When Na3AlP2 (Ibam) is calculated with r2SCAN+rVV10, the formation energy is -0.64 eV/atom.
When Ni3Al2Si4 (P-3m1) is calculated with r2SCAN, the share of sunlight that a flat surface absorbs is 43 %, the plasmonic quality −ε1/ε2 at 633 nm is 0.00, the reflectance at 633 nm is 27 %, the transmittance of daylight through a film 10 nm thick is 44 %, the contrast of the reflectance between polarisations at 633 nm is 2 points and the ratio of the second-greatest to the greatest of the three principal plasma energies is 1.
We ran r2SCAN+D4 on Ga2H2Hg7Te9 (#38) and found that its computed least direct gap is 0.28 eV.
We ran r2SCAN on ILa3Zn4 (#166) and found that its volume is 26.6 Å³/atom.
When AgBr6MgSc (#149) is calculated with HSE06, the computed least direct gap is 3.68 eV.
When NbMoSn (Cmcm) is calculated with r2SCAN, the density is 9.41 g/cm³, the energy above competing phases is 126 meV/atom, the cohesive energy is 5.08 eV/atom and the states at Fermi level is 0.81 per eV per atom.
We ran Boltzmann equation in PET-MAD, on a structure that the potential relaxed and DFT didn't on Cu2LiS4V (#111) (temperature: 300) and found that its share of the lattice thermal conductivity that is tunnelling between modes at 300 K by the Boltzmann equation in a learned potential is 1 %, its share of the heat-carrying phonons' scattering that is by four-phonon collisions at 300 K by the Boltzmann equation in a learned potential is 14 % and its free path beyond which half of the heat is carried at 300 K by the Boltzmann equation in a learned potential is 91.5 nm.
When ordered Sr0.5Ca0.5TiO3 (#63) is calculated with HSE06, the computed band gap is 3.60 eV.
We ran r2SCAN+rVV10 on AgLiTe (#129) and found that its magnetic moment is 0.00 μB/atom.
We ran r2SCAN+rVV10 on BiCl6CuNa2 (#146) and found that its largest coupling of a longitudinal thickness vibration is 4.2 %, its largest longitudinal piezoelectric strain coefficient is 17.3 pC/N, its largest longitudinal piezoelectric stress coefficient is 0.25 C/m², its largest longitudinal piezoelectric voltage coefficient is 278.0 mV m/N, its hydrostatic piezoelectric coefficient is 5.6 pC/N and its largest piezoelectric shear coefficient is 20.8 pC/N.
We ran r2SCAN+rVV10 on AuCl (Cmme) and found that its volume is 24.3 Å³/atom.
We ran r2SCAN+rVV10 on ZnSeO4·H2O (#15) and found that its density is 3.99 g/cm³, its energy above competing phases is -28 meV/atom and its cohesive energy is 3.69 eV/atom.
When NaPd2Sb (Fm-3m) is calculated with r2SCAN, the density is 8.56 g/cm³, the cohesive energy is 3.36 eV/atom and the states at Fermi level is 0.42 per eV per atom.
We ran r2SCAN+rVV10 on AcKS2 (#166) and found that its density is 4.47 g/cm³, its energy above competing phases is -77 meV/atom and its cohesive energy is 4.92 eV/atom.
We ran r2SCAN on Li2O2 (#2) and found that its volume is 8.3 Å³/atom. Experiment gives Li2O2 (P63/mmc) a volume of 8.37 Å³/atom (diffraction).
We ran r2SCAN on H3I4KSr3 (#25) and found that its electronic permittivity by r2SCAN is 3.76.
We ran r2SCAN on Al4LaNi (#63) and found that its phonon-limited resistivity at 300 K along the best direction is 15.80 μΩ cm, its ratio of the highest to the lowest resistivity by direction is 2.62, its phonon-limited resistivity at 77 K by Ziman's formula in r2SCAN is 3.43 μΩ cm, its rise of the phonon-limited resistivity with temperature at 300 K in r2SCAN is 0.373 % per K, its Drude lifetime of the electrons at 300 K in r2SCAN is 12.1 fs and its plasma energy in r2SCAN is 4.06 eV.
We ran r2SCAN on Ca3ErGa2 (Pmc21) (no spin) and found that its volume is 27.6 Å³/atom.
We ran HSE06 on ClCsF4 (#140) (remark: without LO-TO splitting) and found that its highest zone-center phonon is 536 cm-1.
When FHgI (#36) is calculated with r2SCAN+D4, the formation energy is -0.90 eV/atom.
When Br2CaINa (#2) is calculated with DD-RSH-CAM with spin-orbit coupling, the computed band gap is 6.57 eV.
When Na2CaHfO4 (C2) is calculated with r2SCAN, the magnetic moment is 0.00 μB/atom.
When KO9TaW2 (#8) is calculated with r2SCAN, the volume is 14.4 Å³/atom.
We ran rev-vdW-DF2 on K3NaH4 (Pm-3m) and found that its computed band gap is 2.21 eV.
When tetragonal BiBrO is calculated with r2SCAN+rVV10, the lowest optical vibration at Γ is 62 cm⁻¹, the highest vibration at Γ, with the longitudinal shift is 526 cm⁻¹ and the least principal static permittivity is 9.00.
When Pb2HgO2I2 (C2/m) is calculated with r2SCAN, of the electrons alone, at long wavelengths, the birefringence is 0.250 and the refractive index is 2.528.
We ran r2SCAN on Ba3AsN (Pnma) and found that its magnetic moment is 0.00 μB/atom.
When CaTe3 (Im-3m) is calculated with r2SCAN, the density is 5.31 g/cm³, the energy above competing phases is 116 meV/atom, the cohesive energy is 3.07 eV/atom and the states at Fermi level is 0.32 per eV per atom.
When RbCd(NO2)3 (R3) is calculated with HSE06, the volume is 14.5 Å³/atom. Measurements on it find a volume of 14.11 Å³/atom (diffraction).
When CdGeO6Te (#149) is calculated with HSE06, the formation energy is -1.30 eV/atom.
We ran r2SCAN on ZnBe4Se5 (I-4m2) and found that its volume is 18.2 Å³/atom.
We ran r2SCAN on I6TeZn4 (#216) and found that its volume is 40.4 Å³/atom.